{"compound": "ZrNbCN", "space_group": "Pmma, #51", "system": "biaxially strained by +1% in the (001) plane", "method": "SevenNet-0 (machine-learned potential)", "cell volume per atom [Å³ per atom]": 12}
{"compound": "B2 RhIn", "system": "+1% axial strain in the [111] direction", "measured": "unstrained RhIn (Pm-3m): volume = 16.32 Å³/atom (diffraction)", "method": "r2SCAN", "cell volume per atom [Å³ per atom]": 17}
{"compound": "CaFeF5", "space_group": "Immm, #71", "measured": "CaFeF5 (P21/c): volume = 14.11 Å³/atom (diffraction)", "method": "PBEsol", "remark": "doubtful: it relaxed to a cell whose proportions differ from the given one's by over 8%", "cell volume per atom [Å³ per atom]": 15}
{"compound": "YCuSTe", "space_group": "R-3m, #166", "method": "PBEsol", "cell volume per atom [Å³ per atom]": 23}
{"compound": "PbTiSe3", "space_group": "Pm-3m", "method": "PET-MAD-S 1.6 (machine-learned potential)", "cell volume per atom [Å³ per atom]": 25}
{"compound": "Ag2Al2STe3", "space_group": "P1", "method": "HSE06", "cell volume per atom [Å³ per atom]": 28}
{"compound": "LaScSi", "space_group": "I4/mmm, #139", "method": "r2SCAN", "cell volume per atom [Å³ per atom]": 26}
{"compound": "CaYAg2Ga4", "space_group": "Amm2", "method": "PET-MAD-S 1.6 (machine-learned potential)", "cell volume per atom [Å³ per atom]": 20}
{"compound": "coesite (SiO2)", "space_group": "C2/c", "system": "+1% biaxial strain in the (100) plane", "measured": "unstrained SiO2 (C2/c): volume = 11.38 Å³/atom (diffraction)", "method": "SevenNet-0 (machine-learned potential)", "cell volume per atom [Å³ per atom]": 12}
{"compound": "Cr2TaZrC4", "space_group": "P2/m, #10", "method": "r²SCAN+rVV10", "remark": "not the ground state", "cell volume per atom [Å³ per atom]": 10}
{"compound": "MgO10", "space_group": "P4/mmm, #123", "method": "LDA", "cell volume per atom [Å³ per atom]": 10}
{"compound": "ZnTl3AsSe4", "space_group": "P1, #1", "system": "biaxially strained by +1% in the (001) plane", "method": "PBEsol", "cell volume per atom [Å³ per atom]": 28}
{"compound": "B1 barium sulfide", "system": "biaxially strained by +1.6% in the (111) plane", "measured": "unstrained BaS (Fm-3m): volume = 32.58 Å³/atom (diffraction)", "method": "mBEEF", "cell volume per atom [Å³ per atom]": 34}
{"compound": "ZrRh6Al", "space_group": "P4/mmm, #123", "system": "biaxially strained by -2% in the (001) plane", "method": "PBEsol", "cell volume per atom [Å³ per atom]": 14}
{"compound": "AgNa2AsS4", "space_group": "Pmn21, #31", "method": "PBEsol", "cell volume per atom [Å³ per atom]": 24}
{"compound": "TiSn3SSe7", "space_group": "Pm, #6", "method": "r²SCAN+D3(BJ)", "cell volume per atom [Å³ per atom]": 25}
{"compound": "Mg4Zn3O7", "space_group": "R-3m, #166", "system": "R-3m ordering, 29% unlike pairs", "method": "PBEsol", "cell volume per atom [Å³ per atom]": 10}
{"compound": "barium molybdate", "space_group": "I41/amd, #141", "measured": "BaMoO4 (I41/a): volume = 16.67 Å³/atom (298 K, diffraction)", "method": "PET-MAD-S 1.6 (machine-learned potential)", "cell volume per atom [Å³ per atom]": 19}
{"compound": "ordered MgSn0.5Si0.5N2", "space_group": "I-4, #82", "system": "biaxially strained by -3% in the (001) plane", "method": "r2SCAN", "cell volume per atom [Å³ per atom]": 12}
{"compound": "La3Cu2Li4", "space_group": "C2/m", "method": "HSE06", "cell volume per atom [Å³ per atom]": 25}
{"compound": "AuInGeSe2S2", "space_group": "C2", "system": "-0.8% uniaxial strain along [100]", "method": "PET-OMat-S (machine-learned potential)", "cell volume per atom [Å³ per atom]": 25}
{"compound": "YCuO3", "space_group": "R-3c, #167", "system": "biaxially strained by +0.8% in the (0001) plane", "method": "SevenNet-l3i5 (machine-learned potential)", "cell volume per atom [Å³ per atom]": 11}
{"compound": "Sr2Mo2NO5", "space_group": "P4/mmm, #123", "method": "r2SCAN", "cell volume per atom [Å³ per atom]": 12}
{"compound": "NbB3", "space_group": "R-3m, #166", "method": "PBEsol", "cell volume per atom [Å³ per atom]": 9}
{"compound": "SrRh2SiGe", "space_group": "I4mm", "method": "HISS", "cell volume per atom [Å³ per atom]": 18}
{"compound": "Sr3MoO6", "space_group": "C2/m, #12", "method": "CHGNet 0.3.0 (machine-learned potential)", "cell volume per atom [Å³ per atom]": 15}
{"compound": "silver indium selenide", "space_group": "P42/m, #84", "system": "-1% axial strain in the [100] direction", "measured": "unstrained AgInSe2 (I-42d): volume = 27.00 Å³/atom (diffraction)", "method": "PET-MAD-S 1.6 (machine-learned potential)", "cell volume per atom [Å³ per atom]": 33}
{"compound": "Nb7Ge", "space_group": "I4/mmm, #139", "system": "+3% axial strain in the [110] direction", "method": "r2SCAN", "cell volume per atom [Å³ per atom]": 18}
{"compound": "Fe7Al2", "space_group": "P-3m1, #164", "system": "at 2.5 gigapascals", "method": "MEAM (force field)", "cell volume per atom [Å³ per atom]": 12}
{"compound": "fcc chromium", "measured": "volume = 12.46 Å³/atom (diffraction)", "method": "r²SCAN-L", "cell volume per atom [Å³ per atom]": 12}
{"compound": "ZrAgSn", "space_group": "I4/mmm, #139", "method": "r2SCAN", "cell volume per atom [Å³ per atom]": 21}
{"compound": "barium hexafluorozirconate", "space_group": "Fm-3m, #225", "system": "biaxially strained by -0.75% in the (110) plane", "measured": "unstrained BaZrF6 (Cmme): volume = 15.02 Å³/atom (293 K, diffraction)", "method": "PET-OMAD-S (machine-learned potential)", "cell volume per atom [Å³ per atom]": 24}